AlPd₂MgLa (P4/nmm) was studied in r2SCAN meta-GGA, where its cell volume per atom equals 20.8 Å3/atom. Ta₆Ti₃₀C₃₀O (P2/m) (spin-restricted) was studied in r2SCAN meta-GGA, where its cell volume per atom equals 11.1 Å3/atom. SnVRh₂ (I4/mmm) was studied in r2SCAN meta-GGA, where its cell volume per atom equals 15.3 Å3/atom. Experiment gives it a volume of 15.04 Å³/atom (diffraction). Within r2SCAN+rVV10, Pb₂ZnCdAs₄ (I4̄) is found to have a cell volume per atom of 27.9 Å3/atom. Within r2SCAN meta-GGA, Fe2CoGa4 (C2/m) is found to have a cell volume per atom of 13.7 Å3/atom. Within r2SCAN meta-GGA, Ga₃AgMg₂ (Pmm2) is found to have a cell volume per atom of 18.1 Å3/atom. Within r2SCAN meta-GGA, SnHf₁₅O₃₂ (P1) is found to have a cell volume per atom of 11.6 Å3/atom. CoBa₄O₆ (R3̄c) was studied in r2SCAN+rVV10, where its cell volume per atom equals 16.5 Å3/atom. Zn₂Cd₂Te₃Se (C2) was studied in HSEsol, where its cell volume per atom equals 29.2 Å3/atom. Within r2SCAN+rVV10, disodium ditungstate (Cmc2₁) is found to have a cell volume per atom of 12.3 Å3/atom. As measured, Na2W2O7 (Cmce) has a volume of 14.36 Å³/atom (diffraction). Hf2Ti2N3 (C2/m) was studied in r2SCAN meta-GGA, where its cell volume per atom equals 12.0 Å3/atom. Within r2SCAN meta-GGA, half-Heusler zirconium nickel stannide (F4̄3m) is found to have a cell volume per atom of 19.1 Å3/atom. Experiment gives it a volume of 18.91 Å³/atom (diffraction). Within r2SCAN+U+rVV10, Mn3WO6 (R-3) is found to have a cell volume per atom of 11.9 Å3/atom. As measured, Mn3WO6 (R-3) has a volume of 11.96 Å³/atom (diffraction). Ga₃In₂P₃S₃ (Pmm2) was studied in r2SCAN meta-GGA, where its cell volume per atom equals 23.2 Å3/atom. Within r2SCAN meta-GGA, chalcopyrite magnesium silicon arsenide is found to have a cell volume per atom of 23.4 Å3/atom. Mn₃Cu₂O₈ (C2/m) was studied in HSE06 hybrid DFT, where its cell volume per atom equals 10.0 Å3/atom. Experimentally, Mn3Cu2O8 (C2/m) has a volume of 10.04 Å³/atom (diffraction).